crystal	symmetry	case	theory	calculated band gap [eV]	measured
Cd3Ga2Pt3	Pmm2	uniaxial [001] strain of +1.6%	PBE	0.00	-
aluminum orthoniobate	P21	-	HSE06	4.07	-
Co12NbTi3	Cmmm	at 5 GPa	PBEsol	0.00	-
cubic diamond (carbon)	-	-	HSE03	5.07	band gap = 5.5 eV (diamond, bulk)
Hf2MoN5Ti2	Imm2	-	PBE	0.00	-
CaCdSn	P-62m	-	r2SCAN+D3(BJ)	0.00	-
Br6CuPbSn	P312	at 8 GPa	PBE+D3	0.00	-
SmTe	P63/mmc	started as NiAs type	PBE	0.00	SmTe (cubic, Fm-3m): band gap = 0.63 eV (4f-5d transition)
GeO8SiZr2	I-4	-	HSE06@PBE	6.03	-
KMgN2Sc	P-4m2	uniaxial strain ∥ [001]: +2.4%, transverse dimensions constant	AM05	1.55	-
Au8CaHfSb4	C2/m	-	vdW-DF	0.00	-
ordered In0.75Al0.25N	Cm	under biaxial strain of -0.75% in the (001) plane	HSE06@PBE	1.36	-
ScAlN2	P3m1	-	PBEsol	3.22	-
scandium orthoniobate	Cmmm	-	r2SCAN	2.46	ScNbO4 (monoclinic wolframite-type, P2/c): band gap = 4.8 eV (powder, UV-vis diffuse reflectance)
ScY2InO6	R3	-	PBE	3.87	-
CdMgO4Zn2	P3m1	at 4 GPa	mBJ	2.24	-
zincblende Sn0.5Si0.5	-	-	PBE+D3	0.51	-
ordered Ge0.25Si0.75O2	Immm	-	HSE06@PBE	5.87	-
ordered W0.25Mo0.75Te2	Pmm2	under biaxial strain of +1% in the (010) plane	rev-vdW-DF2	0.72	-
beta-tridymite silicon(IV) oxide	P63/mmc	-	rSCAN	5.97	SiO2 (amorphous): band gap = 8.9 eV (approximate)
gamma-Ge3N4	Fd-3m	-	HSE06@PBE	3.35	-
TiV4Mo	F-43m	-	PBE	0.00	-
BiAsSe2Te	-	sheet, +1% biaxial strain in its plane	HSE03	1.15	-
ZrTiCl8	P2	+1.5% biaxial strain in the (001) plane	r2SCAN	2.81	-